Computed values

Within r²SCAN shifted to the HSE06 gap + spin-orbit coupling, PbGe(BO3)2 (R-3) is found to have a static refractive index n(0) of 1.92, a clamped-ion dielectric permittivity ε(∞) of 3.70, a refractive index at 589 nm of 1.96, an optical anisotropy Δn in the long-wavelength limit of 0.048, a birefringence at 589 nm of 0.053 and an Abbe number of 35.
Within r2SCAN meta-GGA, Sr2MgIr4Ga3 (P-4m2) is found to have a ⟨ε_2^inter⟩ (800–2500 nm) of 34.
Y8SiTe3S3 (R-3m) was studied in r²SCAN+rVV10, where its imaginary part of the interband dielectric function at 0.5 eV equals 46, its imaginary part of the interband dielectric function at 0.75 eV equals 24, its imaginary part of the interband dielectric function at 1 eV equals 16, its imaginary part of the interband dielectric function at 1.25 eV equals 12, its imaginary part of the interband dielectric function at 1.5 eV equals 8.4 and its imaginary part of the interband dielectric function at 2 eV equals 10.
LiPtBe4 (F-43m) was studied in r2SCAN meta-GGA, where its ε′(633 nm) equals 1.4 and its optical dielectric constant (imaginary part, 633 nm) equals 7.5.
Within r2SCAN meta-GGA, Li6WN4 (lithium nitridotungstate) (P42/nmc) is found to have a bulk-to-shear modulus ratio of 1.22, a v_l of 6.58 km/s, a transverse speed of sound of 4.11 km/s, an average speed of sound of 4.53 km/s, a T_D of 630 K and a minimum lattice thermal conductivity κ_min of 1.8 W/mK.
Within r2SCAN meta-GGA, Sc3SnCN (P-3m1) is found to have an intraband plasma frequency of 3.83 eV, a Fermi velocity v_F (rms) of 5.27 ×10⁵ m/s, a ρ·λ of 21.6 ×10⁻¹⁶ Ω m², a minimum plasma frequency of 0.25 eV, a highest plasma frequency ω_p in any direction of 4.68 eV and a ρ × λ (best axis) of 14.4 ×10⁻¹⁶ Ω m².
Li6TcO6 (P-1) was studied in HSE06 hybrid DFT, where its calculated bandgap energy equals 1.3 eV.
SrLaAuS3 (P21/m) was studied in r²SCAN+rVV10 shifted to the HSE06 gap, where its calculated absorption edge offset above E_g equals 0.04 eV, its absorption threshold for vertical transitions at α = 10 μm⁻¹ equals 3.24 eV, its 589 nm absorption coefficient due to k-conserving transitions equals 2.7 per μm and its ideal PCE at 0.5 μm absorber thickness (direct transitions only) equals 24.9 %.
InCr2Se4 (Fd-3m) was studied in r2SCAN meta-GGA, where its density of electronic states at ε_F equals 0.31 per eV per atom.
Ca3MgGa (Pm-3m) was studied in r2SCAN meta-GGA, where its unscreened Drude plasma frequency ħω_p equals 3.22 eV, its lowest-energy plasmon equals 10.34 eV, its plasmonic figure of merit −ε′/ε″ at 633 nm equals 1.0, its solar absorptance of an opaque sample equals 37 %, its visible transmittance T_vis at a film thickness of 10 nm equals 51 % and its ⟨ε_2^inter⟩ (800–2500 nm) equals 34.
Sm3Os (Pnma) was studied in r2SCAN meta-GGA (remark: 4f levels left out), where its calculated E_g (with SOC) equals 0.00 eV.
Within r²SCAN+rVV10, Sn4BiSb2 (R-3m) is found to have an imaginary part of the interband dielectric function at 3 eV of 4.4 and an imaginary part of the interband dielectric function at 5 eV of 3.2.
Within r²SCAN+rVV10, Nb3Te5 (P1) is found to have a density of electronic states at ε_F of 0.21 per eV per atom.
HfNi7 (Fm-3m) was studied in r2SCAN meta-GGA, where its first-neighbor distance r(Hf–Ni) equals 2.54 Å and its nearest-neighbour spacing d(Ni–Ni) equals 2.54 Å.
Within r2SCAN meta-GGA, Sc2RhAl3 (R-3m) is found to have an imaginary part of the interband dielectric function at 0.5 eV of 66, an imaginary part of the interband dielectric function at 0.75 eV of 47, an imaginary part of the interband dielectric function at 1 eV of 34, an imaginary part of the interband dielectric function at 1.25 eV of 30, an imaginary part of the interband dielectric function at 1.5 eV of 24 and an imaginary part of the interband dielectric function at 2 eV of 15.
PbReO4Cl (Pmn21) was studied in r²SCAN shifted to the HSE06 gap + spin-orbit coupling, where its static refractive index n(0) equals 2.15, its clamped-ion dielectric permittivity ε(∞) equals 4.60, its refractive index at 589 nm equals 2.22, its optical anisotropy Δn in the long-wavelength limit equals 0.039, its birefringence at 589 nm equals 0.052 and its Abbe number equals 21.
Within r2SCAN meta-GGA, SrPtP (P213) is found to have an enthalpy of formation of -1.3 eV per atom.
Within r2SCAN meta-GGA, ScMg4Pd5 (P4/mmm) is found to have a scandium electric field gradient (V_zz) of 1.22 ×10²¹ V/m², a scandium electric field gradient (EFG) asymmetry parameter of 0.00, a magnitude of e²qQ/h at the Sc site of 6.48 MHz and a highest ν_NQR(Sc) of 1.39 MHz.
Sr2AlO3Cl (P4/nmm) was studied in r2SCAN meta-GGA, where its effective mass of electrons in the (001) plane equals 0.48 m₀ and its electron effective mass m_e* along the c direction equals 1.4 m₀.
La2Pt4In3 (Cmce) was studied in r2SCAN meta-GGA, where its ρ × λ (worst axis) equals 25.8 ×10⁻¹⁶ Ω m².
Within r²SCAN+rVV10, LuInBr6 (C2) is found to have a magnitude of e²qQ/h at the In site of 8.19 MHz and a highest ν_NQR(In) of 1.35 MHz.
Within r2SCAN meta-GGA, ZnB2S4O16 (P21/c) is found to have an avg. Bader vol. (Zn) of 8.6 Å^3, an avg. Bader vol. (B) of 1.1 Å^3, an avg. Bader vol. (S) of 3.5 Å^3 and an avg. Bader vol. (O) of 15.1 Å^3.
Within r2SCAN meta-GGA, Sc3GaO6 (R-3) is found to have an avg. Bader vol. (Sc) of 8.6 Å^3, an avg. Bader vol. (Ga) of 6.9 Å^3 and an avg. Bader vol. (O) of 13.5 Å^3.
CaAgScSe3 (Cmcm) was studied in r2SCAN meta-GGA, where its m_e* equals 0.93 m₀.
Within r2SCAN meta-GGA, LaCuNb2O7Br (P4/mmm) is found to have a bulk-to-shear modulus ratio of 2.73, a v_l of 6.56 km/s, a transverse speed of sound of 3.25 km/s, an average speed of sound of 3.65 km/s, a T_D of 443 K and a minimum lattice thermal conductivity κ_min of 1.2 W/mK.
Within r2SCAN meta-GGA, Y3GaS2 (Immm) is found to have an intraband plasma frequency of 2.94 eV, a Fermi velocity v_F (rms) of 6.50 ×10⁵ m/s, a ρ·λ of 37.1 ×10⁻¹⁶ Ω m², a minimum plasma frequency of 2.58 eV, a highest plasma frequency ω_p in any direction of 3.13 eV and a ρ × λ (best axis) of 32.2 ×10⁻¹⁶ Ω m².
LaAuIn (Pnma) was studied in r2SCAN meta-GGA, where its density of electronic states at ε_F equals 0.77 per eV per atom.
Sr3Pd2Sb4 (C2/m) was studied in r²SCAN+rVV10, where its density of electronic states at ε_F equals 0.35 per eV per atom.
Within r2SCAN meta-GGA, the 121Sb Mössbauer spectrum of Pd2SnSb (P-6m2) is found to have a Sb isomer shift relative to InSb of -0.17 mm/s, a quadrupolar coupling constant at the Sb nucleus of -0.59 mm/s, an antimony electric field gradient (V_zz) of 1.34 ×10²¹ V/m² and an antimony electric field gradient (EFG) asymmetry parameter of 0.00.
ZrTaAg (P4/nmm) was studied in r2SCAN meta-GGA, where its position of the reflectivity dip equals 630 nm and its dip reflectance equals 53 %.
NiCrV4O12 (P1) was studied in r²SCAN+U, where its spin splitting between the valence band edges equals 2.27 eV and its width of the fully spin-polarized energy window above the CBM equals 0.11 eV.
tetragonal YNbO4 (I41/a) was studied in GW (G₀W₀@r²SCAN), where its calculated minimum direct band gap equals 6.18 eV, its QP weight at the VBM equals 0.77, its quasiparticle residue at the bottom of the conduction band equals 0.80, its calculated E_g (with SOC) equals 6.01 eV and its calculated minimum vertical band gap in the presence of SOC equals 6.18 eV. Experiment gives YNbO4 (C2/c) a band gap of 4.1 eV. Experiment gives YNbO4 (monoclinic fergusonite, C2/c) a band gap of 4.55 eV (powder, UV-vis diffuse reflectance).